First-principles data

(010)-oriented Be2ZnSe3 surface (Cc), 16.9 Å slab by BEEF-vdW (remark: doubtful: it includes the strain energy of another functional's geometry) => γ_surf 0.47 J m⁻²
Hf2VN3 (P-3m1), neutral nitrogen vacancy (next to 6 Hf), calculated in a cell of 24 atoms by MGGAC (remark: doubtful: the run may have ended in a false, metastable or unconverged electronic or spin state) => average DOS within approximately ±0.4 eV of the Fermi level 0.564 states/eV per atom, net spin magnetic moment per cell 0.028 Bohr magnetons, largest atomic spin magnetic moment 0.006 Bohr magnetons
Ni2CuSb (Fm-3m) by HSE12s+SOC => average DOS within approximately ±0.2 eV of the Fermi level 0.318 states/eV per atom, mean Fermi speed 9.897 10⁵ m/s
Y8InSe4 (I4/m) by PET-OMat-S (machine-learned potential) => arithmetic mean of the Voigt and Reuss shear moduli 25.74 GPa, Young's modulus (Voigt–Reuss–Hill average) 67.05 GPa, elastic stiffness constant C11 85.99 GPa, elastic stiffness constant C12 35.49 GPa, elastic stiffness constant C13 43.11 GPa, elastic stiffness constant C33 95.82 GPa
LiCuAl2Se4 (I-42m) by PBEsol => arithmetic mean of the Voigt and Reuss shear moduli 23.04 GPa, Young's modulus (Voigt–Reuss–Hill average) 60.84 GPa, elastic stiffness constant C11 76.55 GPa, elastic stiffness constant C12 50.91 GPa, elastic stiffness constant C13 44.55 GPa, elastic stiffness constant C33 75.95 GPa
HfNiSi2 (P4/nmm) by SG4 => average DOS within approximately ±0.4 eV of the Fermi level 0.594 states/eV per atom
V2MoMn (P4/mmm) by r2SCAN+rVV10 => average DOS within approximately ±0.4 eV of the Fermi level 0.577 states/eV per atom
B2 PdCu, magnesium at the palladium position, 6.25% Mg doping by r2SCAN => average DOS within approximately ±0.4 eV of the Fermi level 0.538 states/eV per atom
Sc2ZnGa (P4/mmm), Sn substituting for Ga, 1 in 8 by PBEsol => average DOS within approximately ±0.4 eV of the Fermi level 0.635 states/eV per atom
Ca2ZrPt3Ge4 (P-4m2), neutral Pt vacancy (5-fold site), 30-atom cell by HSE06 => average DOS within approximately ±0.4 eV of the Fermi level 0.354 states/eV per atom
monoclinic WO3 (P21/c), Sn substituting for W (site 1 of 2), 1 in 8 by HISS => computed energy of the lowest unoccupied state relative to the highest occupied state 1.043 eV
(10-11)-oriented RuNi2Cu2 surface (R-3m), 8.8 Å slab by WC (remark: doubtful: it includes the strain energy of another functional's geometry) => γ_surf 2.68 J m⁻²
BaEu2NiO5 (Immm), (100) surface, 7.5 Å film by r2SCAN => γ_surf 1.22 J m⁻²
Nb2Pd9Zn (P4/mmm), neutral niobium vacancy, calculated in a cell of 24 atoms by PBEsol => average DOS within approximately ±0.4 eV of the Fermi level 0.683 states/eV per atom
(001)-oriented Nb6Mo5Pt surface (Immm), 20.3 Å slab by PBEsol => computed bandgap 0.00 eV
(010)-oriented KCNS surface (Pbcm), 9.9 Å slab by PET-OMat-S (machine-learned potential) => γ_surf 0.14 J m⁻²
YRh2Sn (I4/mmm), gallium at the tin position, 1 out of 8 by PBEsol => average DOS within approximately ±0.4 eV of the Fermi level 0.401 states/eV per atom
ordered In0.625Ga0.375Te0.125Se0.875 (P3m1), neutral selenium vacancy (site 7 of 7), calculated in a cell of 48 atoms by HSE06+D3(BJ) => computed maximum gap around the Fermi energy 0.604 eV, computed energy of the lowest unoccupied state relative to the highest occupied state 0.604 eV
WTiO4 (I-4m2), fluorine at the oxygen position (next to 2 Ti and 1 W), 12.5% F doping by r2SCAN+SOC => average DOS within approximately ±0.4 eV of the Fermi level 0.185 states/eV per atom
(010)-oriented Na2AuCoO4 surface (Amm2), 5.4 Å slab by HSE06 (remark: not the ground state) => CBM depth below vacuum 3.18 eV
ZrSnTe4 (Imma), neutral Sn-on-Te antisite (next to 1 Sn and 2 Zr), 24-atom cell by LDA => average DOS within approximately ±0.4 eV of the Fermi level 0.462 states/eV per atom
L12 PtCu3, tin at the platinum position, 1 out of 8 by HSE06 => average DOS within approximately ±0.4 eV of the Fermi level 0.179 states/eV per atom
Ti2Sn (P63/mmc), magnesium at the titanium position (11-fold site), 1 out of 24 by r2SCAN => substitution energy 1.03 eV
alpha-quartz GeO2 (P3121), (10-11) surface, 13.8 Å film by PBEsol => ionization energy 7.66 eV
(110)-oriented B2 FeSi surface, 5.8 Å slab by HSE06 => average DOS within approximately ±0.2 eV of the Fermi level 0.314 states/eV per atom
(100)-oriented SrIn8 surface (I4/mmm), 4.9 Å slab by BEEF-vdW (remark: doubtful) => average DOS within approximately ±0.2 eV of the Fermi level 0.887 states/eV per atom
ordered Sc0.5Al0.5N (P3m1), tin at the aluminum position (site 1 of 2), 1 out of 8 by HSE06 (remark: doubtful) => net spin magnetic moment per cell 0.500 Bohr magnetons, largest atomic spin magnetic moment 0.067 Bohr magnetons
(11-20)-oriented SrPdF6 surface (R-3m), 10.9 Å slab by TASK => CBM depth below vacuum 6.57 eV
(001)-oriented Pb4CdS5 surface (I4/m), 5.9 Å slab by r2SCAN => γ_surf 0.16 J m⁻²
ordered TaTe2.5Se1.5 (Pm) by MACE-MPA-0 (machine-learned potential) => bulk elastic modulus 34 GPa
UFe4Al8 (C2/m) by BLYP => average DOS within approximately ±0.4 eV of the Fermi level 0.871 states/eV per atom, spin polarisation in the vicinity of the Fermi level 18.30 %, largest atomic spin magnetic moment 1.656 Bohr magnetons [measured: UFe4Al8 (I4/mmm): ordered moment 1.08 μB (for Fe, the antiferromagnetic component of a canted Fe moment, at 4.2 K, by neutron diffraction, on a single crystal)]
ordered Zr0.5Ti0.5Se2 (P2/m) by vdW-DF-cx => average DOS within approximately ±0.4 eV of the Fermi level 0.261 states/eV per atom